Simulation summary

r²SCAN+U run on GeV2O6 (space group P42/mnm, no. 136) finished: E_f = -2.28 eV per atom
r2SCAN run on Y3CoO6(021) slab (space group Cmc21, no. 36) finished: E_surf = 1.22 J/m²
a learned potential, at 300 K with vibrations, on a structure that the potential relaxed and DFT didn't run on Hf2ZrSi2 (space group Pmc21, no. 26) finished: MLIP atomic volume at 300 K with phonon contributions = 18.23 Å^3/atom
r²SCAN+U run on LaCuO3 (space group R-3c) finished: volume per atom = 11.5 Å^3/atom [expt.: volume = 11.54 Å³/atom (diffraction)]
r2SCAN run on CaMn3Al9 (space group C2/m) finished: largest atom-resolved magnetic moment = 2.83 μ_B, saturation magnetisation μ_0M_s = 0.00 T, absolute spin polarisation at the Fermi level = 0.00 %, energy of the lowest non-ferromagnetic order relative to the ferromagnetic state = -13 meV per magnetic atom
r2SCAN run on γ2-Mn5Al8 (space group R3m, no. 160) finished: density = 4.33 g/cc, ΔE vs. competing phases = 107 meV per atom, atomisation energy per atom = 3.63 eV per atom, DOS at the Fermi level = 0.41 per eV per atom
r2SCAN run on kyawthuite (BiSbO4) finished: net magnetic moment μ = 0.00 Bohr magnetons per atom
r2SCAN run on Cs2CeCl6 (space group P-3m1, no. 164) finished: elastic shear modulus = 7 GPa, Young's modulus = 18 GPa
r2SCAN run on CaAsP2 (space group P-1, no. 2) finished: B0 = 52 GPa
diffusion Monte Carlo on cohesion (with LDA's fixed nodes) run on Sb2OSe2 (space group C2/m, no. 12) finished: E_coh (DMC) = 3.25 eV per atom
r2SCAN run on ThAsN (space group P21/m, no. 11) finished: net magnetic moment μ = 0.00 Bohr magnetons per atom
r²SCAN+rVV10 run on Ba3Si6O12N2 (space group P-3) finished: volume per atom = 13.6 Å^3/atom